Computed values

Crystal & Symmetry & Case & Functional & Remark & Result & experiment \\
\hline
YCuGe & P63/mmc & - & r2SCAN meta-GGA & - & average volume per atom 19 Å^3/atom & - \\
WNi3 & Pmmn & (100) surface, nonmagnetic calculation & DFT (PBEsol) & - & γ_surf 2.7 J m-2 & - \\
BaSrMgTeO6 & F-43m & - & r2SCAN meta-GGA & - & enthalpy of formation -2.5 eV per atom & - \\
MgIn2S4 & Fd-3m & (311) surface & r2SCAN meta-GGA & - & γ_surf 0.6 J m-2 & - \\
defect chalcopyrite zinc aluminum selenide & - & (100) surface & r2SCAN+rVV10 & - & ionization energy 6.1 eV & - \\
Cd3TeS2 & Cc & - & r2SCAN+rVV10 & - & enthalpy of formation -0.7 eV per atom & - \\
Er4AlS2 & Cmcm & (023) surface & r2SCAN meta-GGA & - & γ_surf 1.1 J m-2 & - \\
Y2Te4O11 & C2/c & - & r2SCAN meta-GGA & - & magnetic moment per atom 0.0 μB per atom & - \\
MgAl2S4 (magnesium thioaluminate) & Pnma & - & r2SCAN meta-GGA & - & G 39 GPa; Young's modulus of elasticity 98 GPa & - \\
BaGe5 & Imma & - & r2SCAN meta-GGA & - & average volume per atom 24 Å^3/atom & volume = 23.24 Å³/atom (293 K, diffraction) \\
ZrMoMn & Cmcm & (110) surface & r2SCAN meta-GGA & on (110), with the saddle 0.03 eV below the gas & r2SCAN activation energy for NH3 dissociation from the gas phase 0.00 eV & - \\
ErBiO3 & Ibca & - & HSE06 hybrid DFT & 4f levels left out & calculated minimum direct band gap 3.22 eV; calculated band-gap energy (incl. SOC) 2.94 eV & - \\
ZrCo3Ga2 & P-3m1 & - & r2SCAN meta-GGA & - & enthalpy of formation -0.3 eV per atom & - \\
Fe2Co & Cmcm & (021) surface & r2SCAN meta-GGA & - & E_vac − E_F 3.9 eV & - \\
CH5PO3N2 & P-1 & - & HSE06+D3 & - & calculated band gap 5.9 eV & - \\
Sr3CdIn6Sn4 & Immm & - & r2SCAN+rVV10 & - & enthalpy of formation -0.4 eV per atom & - \\